{"formula": "ordered Sc0.5Al0.5N", "sg": "R-3m", "case": "(10-10)-oriented surface, t_film = 5.3 Å", "xc": "HSE", "conduction band minimum below the vacuum level [eV]": 3.8}
{"formula": "Nb2O5", "sg": "Pmmn", "case": "(010)-oriented surface, t_film = 12.8 Å", "xc": "GGA-PBEsol", "conduction band minimum below the vacuum level [eV]": 4.5, "lab value": "Nb2O5 (phase not stated): electron affinity 4.25 eV"}
{"formula": "sphalerite-type CdTe", "case": "(110)-oriented surface, t_film = 11.7 Å", "xc": "LDA", "conduction band minimum below the vacuum level [eV]": 4.4, "lab value": "CdTe (F-43m): electron affinity 4.28 eV"}
{"formula": "4H-Ge", "sg": "P63/mmc", "case": "(0001) surface, 6.7 Å film, hydrogen-capped", "xc": "HSEsol", "conduction band minimum below the vacuum level [eV]": 3.5}
{"formula": "MoS2", "case": "2D form", "xc": "HSE06@PBE", "conduction band minimum below the vacuum level [eV]": 3.7}
{"formula": "BaSrO2", "case": "(11-20) film, about 8 Å thick ({110} on the underlying cubic axes), with Mg for the outermost Ba", "xc": "HSE06@PBE", "conduction band minimum below the vacuum level [eV]": 1.9}
{"formula": "2H-WTe2", "case": "2D form, 4 layers thick", "xc": "HSE06@PBE", "conduction band minimum below the vacuum level [eV]": 3.5}
{"formula": "Sc2O3", "sg": "C2/m", "case": "(100) surface, 11.3 Å film", "xc": "GGA-PBE", "conduction band minimum below the vacuum level [eV]": 2.6}